Calculations on the (001) surface of ReW2 (Fmmm) (19.8 Å thick film) with PBEsol yield a density of states at the Fermi level of 0.850 states/eV per atom.

With r2SCAN, we obtain for a (110)-oriented slab of AgMgTiTl (~10 Å thick, outermost Tl replaced by Pb) (remark: doubtful) a density of states at the Fermi level of 0.632 states/eV per atom.

Calculations on the (11-20) surface of Al7Ga (R-3m) (6.9 Å thick film) with r²SCAN+D3(BJ)-ATM (remark: doubtful) yield a density of states at the Fermi level of 0.273 states/eV per atom.

With r²SCAN+D3(BJ)-ATM+SOC, we obtain for the (010) surface of TaZr (Cmmm) (9.5 Å thick film) (remark: doubtful) a density of states at the Fermi level of 1.435 states/eV per atom.

With PBE, we obtain for the (001) surface of FeS2Se2Ti2 (C2/m) (10.5 Å thick film) (remark: doubtful) a density of states at the Fermi level of 0.515 states/eV per atom.

Calculations on the (100) surface of MnP-type palladium monosilicide (8.3 Å thick film) with PBEsol yield a density of states at the Fermi level of 0.332 states/eV per atom.

With PBE+D3(BJ), we obtain for NbSnSeS3 (Pm) a density of states at the Fermi level of 0.481 states/eV per atom.

With PBE, we obtain for Co2Ru (P-3m1) (remark: not the ground state) a density of states at the Fermi level of 1.365 states/eV per atom, a mean carrier speed at the Fermi energy of 3.389 10⁵ m/s, an electron spin polarization in an energy window around EF of -23.72 % and a largest single-site spin moment (m_max) of 1.418 μ_B.

With PBEsol, we obtain for a two-dimensional (2D) nanosheet of CuO2Sn (P4mm) (1L) (remark: doubtful) a density of states at the Fermi level of 0.246 states/eV per atom.

Calculations on the (11-20) surface of delta1-molybdenum mononitride (5.7 Å thick film) with PBE yield a density of states at the Fermi level of 0.407 states/eV per atom.

Calculations on the (010) surface of Si2TaTi (Pmc21) (5.0 Å thick film) with PBE yield a density of states at the Fermi level of 1.038 states/eV per atom.

With PBE, we obtain for a two-dimensional (2D) nanosheet of PdSe6Ta2 (C2/m) (1L) a density of states at the Fermi level of 0.183 states/eV per atom.

Calculations on the (110) surface of Ru2ScTa (Fm-3m) (11.1 Å thick film) with PBEsol yield a density of states at the Fermi level of 0.751 states/eV per atom.

With optB88-vdW, we obtain for a sheet of TaS2 (R-3m) (5 layers) a density of states at the Fermi level of 0.496 states/eV per atom.

Calculations on FeMnP2Te6 (R3) with LDA (remark: doubtful) yield a density of states at the Fermi level of 0.908 states/eV per atom, an electron spin polarization in an energy window around EF of -21.73 % and a largest single-site spin moment (m_max) of 2.628 μ_B.

With PBE, we obtain for CuI6Ni2 (C2/m) (remark: not the ground state) a density of states at the Fermi level of 0.732 states/eV per atom, an electron spin polarization in an energy window around EF of 58.35 % and a largest single-site spin moment (m_max) of 1.108 μ_B.

Calculations on the (110) surface of α-molybdenum disilicide (11.3 Å thick film) with PBE yield a density of states at the Fermi level of 0.330 states/eV per atom.

Calculations on the (110) surface of B5CLa (P4mm) (8.8 Å thick film) with r²SCAN+SOC yield a density of states at the Fermi level of 0.124 states/eV per atom.

Calculations on the (010) surface of GeNiPtSi (Pmc21) (6.0 Å thick film) with PBE yield a density of states at the Fermi level of 0.529 states/eV per atom.

With PBE, we obtain for the (100) surface of MoTa (Cmmm) (6.5 Å thick film) a density of states at the Fermi level of 1.726 states/eV per atom.

Calculations on the (010) surface of NiSi (Pmmn) (4.9 Å film) with LDA (VWN) yield a density of states at the Fermi level of 0.483 states/eV per atom.

Calculations on Co (Fm-3m) with RPBE yield a density of states at the Fermi level of 1.208 states/eV per atom, a mean carrier speed at the Fermi energy of 3.789 10⁵ m/s, an electron spin polarization in an energy window around EF of -73.50 % and a largest single-site spin moment (m_max) of 1.749 μ_B. Experiment gives Co (cubic close-packed (fcc), nanocrystalline, Fm-3m) an ordered moment of 1.8 μB (film, 21.6 nm, for Co, 300 K, SQUID magnetometry).

Calculations on Al2GaPtRu2 (Cmmm) with PBEsol yield a density of states at the Fermi level of 0.223 states/eV per atom.

With rVV10, we obtain for a two-dimensional (2D) nanosheet of 1T-SSeTi (P3m1) (1L) a density of states at the Fermi level of 0.267 states/eV per atom.

Calculations on HgPb2Sn (Cm) with PBE yield a density of states at the Fermi level of 0.495 states/eV per atom and a mean carrier speed at the Fermi energy of 10.38 10⁵ m/s.

With r2SCAN, we obtain for the (010) surface of Hf2CoNi3Si4 (Cm) (5.6 Å film) (remark: doubtful: the cell's symmetry or starting geometry may have kept it from a lower structure) a density of states at the Fermi level of 0.737 states/eV per atom.

With PBEsol, we obtain for NiPtSi2 (Pmc21) a density of states at the Fermi level of 0.241 states/eV per atom.

With PBE, we obtain for a (001)-oriented slab of Ag2Pd (film thickness ~9 Å, {110}-oriented with respect to the parent cubic axes, Au in place of the outermost Ag) a density of states at the Fermi level of 0.310 states/eV per atom.

Calculations on the (110) surface of NbSe8Ta (P422) (12.5 Å thick film) with r²SCAN+D3(BJ)-ATM (remark: doubtful) yield a density of states at the Fermi level of 0.219 states/eV per atom.

Calculations on the (11-20) surface of CrSe2Ti (P-3m1) (5.4 Å thick film) with LDA yield a density of states at the Fermi level of 0.538 states/eV per atom, an electron spin polarization in an energy window around EF of 33.43 % and a largest single-site spin moment (m_max) of 3.549 μ_B.

Calculations on a two-dimensional (2D) nanosheet of indium(III) phosphide (P4/nmm) (1L) with LDA (remark: doubtful) yield a density of states at the Fermi level of 0.250 states/eV per atom.

With PBE, we obtain for the (10-10) surface of HfN2Ti (P-3m1) (8.0 Å thick film) a density of states at the Fermi level of 0.414 states/eV per atom.